Calculated properties

Within r2SCANh, Ag3PO4 (P-43n) is found to have an atomic volume of 13.6 A^3/atom. Experimentally, it has a volume of 13.68 Å³/atom (diffraction).
Within G0W0 from HSE06, Na2CdSnS4 (C2) (on the r2SCAN+rVV10 structure) is found to have a calculated band gap of 3.82 eV.
tetragonal Hf3Si2 (P4/mbm, No. 127) was studied in vdW-DF3-opt2, where its atomic volume equals 17.8 A^3/atom.
Within vdW-DF-cx, Gd3Ga5O12 (Ia-3d) (remark: in its own antiferromagnetic order) is found to have a total magnetic moment per atom of 0.00 μ_B/atom.
monoclinic NaSbS2 (C2/c) was studied in r2SCAN+D3, where its formation energy equals -0.83 eV atom⁻¹.
orthorhombic LaGaO3 (Pnma, No. 62) was studied in optB88-vdW, under hydrostatic pressure, where its bulk elastic modulus equals 160 GPa. Measurements on LaGaO3 (Pnma) find a bulk modulus of 165 GPa (second-order Birch-Murnaghan fit to published V-P data).
Within DFT-LDA, monoclinic K3Nb2AsSe11 (Cc, No. 9) is found to have a lattice parameter a of 14.576 Å, a lattice parameter b of 12.514 Å, a unit cell dimension c of 9.629 Å and a lattice angle β of 100.11 degrees.
monoclinic CePO4 (P21/c, No. 14) was studied in BLYP, where its formation energy equals -3.00 eV atom⁻¹. When CePO4 (P21/c) is measured, the formation enthalpy is -1942.6 kJ/mol, or -3.3556 eV/atom (monazite, 298 K).